Simulation summary

Calculations on CuAl₄ [P4/nmm, no. 129] with r²SCAN, for the best-conducting or the mean polarisation yield a lowest plasmon energy (best-conducting or mean polarization) of 16.15 eV. With r²SCAN+rVV10, we obtain for KLiMgSiS₄ [I-4, no. 82] an E_f of -1.4 eV per atom. With r2SCAN, we obtain for Ba₃SnSe₄Cl₂ [Cmc2₁, no. 36] a mean atomic volume of 35 Å³/atom. Calculations on HfGeTe₄ [Pm, no. 6] with rev-vdW-DF2 yield a mean atomic volume of 31 Å³/atom. Experiment gives HfGeTe4 (Cmc21) a volume of 29.03 Å³/atom (290 K, diffraction). Calculations on Zr₆NbN₈ [Fm-3m, no. 225] with PBEsol yield a mean atomic volume of 12 Å³/atom. With G₀W₀@r²SCAN, we obtain for Ta₂O₃Cl₃ [Pmmm, no. 47] (gap: G0W0, wavelength: 589, thickness: 500) a calculated G₀W₀ quasiparticle gap to which the spectrum is aligned of 2.56 eV and a calculated G₀W₀ gap of 2.56 eV. With r²SCAN+rVV10, we obtain for NH₄Na₂Tl₃Be₂InAlF₁₄ [P1, no. 1] a compression modulus of 38 GPa. Calculations on BeWO(PO₄)₂ [P2/c, no. 13] (temperature: 300) with r2SCAN yield a maximum directional lattice thermal conductivity at room temperature from the Boltzmann transport equation with r2SCAN of 12.88 W/m-K, an isotopically pure average lattice thermal conductivity at room temperature (r2SCAN, BTE) of 11.34 W/m-K, a relative weight of four-phonon processes in the scattering of heat-conducting phonons at room temperature (r2SCAN Boltzmann transport) of 4.7 %, a phonon mean free path at 50% cumulative lattice thermal conductivity at room temperature (BTE, r2SCAN) of 67.9 nm, a lattice thermal conductivity along the a axis at room temperature from the Boltzmann transport equation with r2SCAN of 12.88 W/m-K and a b-axis lattice thermal conductivity at room temperature from the Boltzmann transport equation with r2SCAN of 11.54 W/m-K. Calculations on monoclinic lithium metaborate with Boltzmann equation in r²SCAN yield an off-diagonal share of the lattice thermal conductivity at room temperature from r2SCAN Boltzmann transport of 6.00 %, a r2SCAN Boltzmann-transport lattice thermal conductivity anisotropy (highest/lowest direction) at room temperature of 3.03, a lattice thermal conductivity along the least conductive direction at room temperature (BTE, r2SCAN) of 4.70 W/m-K, a mean fractional phonon linewidth at room temperature from r²SCAN Boltzmann transport calculations of 2.50 % and an isotropic average of the lattice thermal conductivity at room temperature at the r2SCAN level of 9.7 W/m-K. Calculations on TiNbO₄ [P2₁2₁2, no. 18] with r²SCAN+U yield a ρ_calc of 5.02 g/cm3. With HSE06, we obtain for LiInTi₂O₆ [Pmc2₁, no. 26] (wavelength: 589) a real part of the complex refractive index at 589 nm from HSE06 bands of 2.20 and a birefringence at 589 nm from the HSE06 band structure of 0.050. With HSE06, we obtain for AlSi₂P [R3m, no. 160] an E_f of -0.3 eV per atom. Calculations on LiAlTiO4 [Pnma] with r²SCANh yield a magnetic moment of 0.0 μ_B/atom. Calculations on MgSb2Te2Se2 [R-3m] with vdW-DF-cx yield a magnetic moment of 0.0 μ_B/atom. Calculations on Mg₂Sc₄Zr₃N₉ [Immm, no. 71] with r2SCAN yield a magnetic moment of 0.0 μ_B/atom. With G₀W₀@r²SCAN, we obtain for Ge₃Sb₄ [R-3m, no. 166] (start: r²SCAN) a hot-electron lifetime at 2 eV (G0W0) of 10.2 fs, a mean free path for inelastic scattering of 2 eV electrons at the G0W0 level of 15.2 nm, a G0W0 hole lifetime at 2 eV of 8.1 fs, an inelastic scattering length of holes at 2 eV in the G0W0 approximation of 8.5 nm and a mean free path for inelastic scattering of 5 eV electrons at the G0W0 level of 2.6 nm. Calculations on InNbS₂ [P-6m2, no. 187] with r2SCAN yield a modulus of rigidity of 33 GPa and an E-modulus of 83 GPa. With Boltzmann equation in PET-MAD, on a structure that the potential relaxed and DFT didn't, we obtain for Li6NbSe4I3 [R3] (temperature: 300) a mean LTC at room temperature (phonon Boltzmann equation, machine-learned force field) of 1.78 W/m-K, a maximum directional lattice thermal conductivity κ_lat at room temperature (BTE with MLIP force constants) of 1.83 W/m-K, a lattice contribution to the thermal conductivity at room temperature, minimized over direction (Boltzmann equation, ML interatomic potential) of 1.75 W/m-K, a lattice thermal conductivity anisotropy ratio κ_max/κ_min at room temperature (BTE, machine-learned potential) of 1.05, a mean phonon thermal conductivity κ_ph at room temperature for isotopically pure material (Boltzmann transport, machine-learned force field) of 1.79 W/m-K and an average phonon linewidth-to-frequency ratio at room temperature from the Boltzmann transport equation with a machine-learned interatomic potential of 3.47 %. Calculations on Zr₄Mo₃Re₅ [P-6m2, no. 187] with r2SCAN yield a calculated band-gap energy of 0.0 eV. Calculations on Mg₄HfW₂O₁₂ [R-3, no. 148] with r2SCAN yield a magnetic moment of 0.0 μ_B/atom. Calculations on LuY(BO3)2 [R-3] with r²SCAN0 yield a calculated minimum vertical gap between the valence and conduction bands of 8.37 eV, a ρ_calc of 5.53 g/cm3 and an energy above the lowest-energy combination of other phases of 31 meV/atom. Calculations on Li₃ScTi₄Co₂Ni₃Ge₅ [C2, no. 5] with r2SCAN yield a magnetic moment of 0.0 μ_B/atom. Calculations on aluminum arsenate [I4₁md, no. 109] (temperature: 300, grain: 20, mass of: As, mass: 27.0) with Boltzmann equation in r²SCAN, with As's mass set to 27 yield an orientationally averaged lattice thermal conductivity κ_lat with boundary scattering in 20 nm grains and the mass of one element changed (r²SCAN-BTE, T = 300 K) of 12.80 W/m-K. Calculations on LaCoGe [P-62m] with r2SCAN yield a ρ_calc of 6.95 g/cm3, an energy above the lowest-energy combination of other phases of 224 meV/atom, a cohesive energy per atom of 4.59 eV per atom and a density of states at the Fermi level of 0.27 per eV per atom. With PBEsol, we obtain for CaMg₂Si₄As₆ [P312, no. 149] an E_f of -0.3 eV per atom. With r2SCAN, we obtain for Li₃Ba₂AgTe₄ [Pmc2₁, no. 26] an E_f of -1.4 eV per atom. With r2SCAN, we obtain for SrGe2As2 [R-3m] a ρ_calc of 5.28 g/cm3, an energy above the lowest-energy combination of other phases of 129 meV/atom and a cohesive energy per atom of 3.52 eV per atom. With HSE06, we obtain for NdCrOS₂ [C2/m, no. 12] (remark: without scattering by spins) a 300 K lattice thermal conductivity (LTC) along a from the Peierls–Boltzmann equation using HSE06 of 7.12 W/m-K, a lattice thermal conductivity along the b axis at room temperature from the Boltzmann transport equation with HSE06 of 12.07 W/m-K, a HSE06 κ_ph(300 K) along the crystallographic c axis from the Peierls–Boltzmann equation of 6.12 W/m-K, a Tr(κ_L)/3 of the isotope-pure crystal at room temperature from the phonon Boltzmann equation with HSE06 of 8.63 W/m-K and a largest eigenvalue of the κ_l tensor at room temperature (HSE06 + BTE) of 12.07 W/m-K. Calculations on KBaTiNbO₆ [Pm, no. 6] with r2SCAN yield a ρ_calc of 5.28 g/cm3, an energy above the lowest-energy combination of other phases of 3 meV/atom and a cohesive energy per atom of 6.20 eV per atom. Calculations on NaAgGa₂Te₄ [I-42m, no. 121] with r²SCAN+rVV10 yield a ρ_calc of 5.12 g/cm3, an energy above the lowest-energy combination of other phases of 82 meV/atom and a cohesive energy per atom of 2.98 eV per atom. Calculations on NdCuSb₂ [P4/nmm, no. 129] with r2SCAN yield a v_F (rms) of 8.41 10⁵ m/s and a plasma frequency anisotropy ω_p,max/ω_p,min of 3.18. With r²SCAN+rVV10, we obtain for PbPtO₂ [Imma, no. 74] a compression modulus of 108 GPa.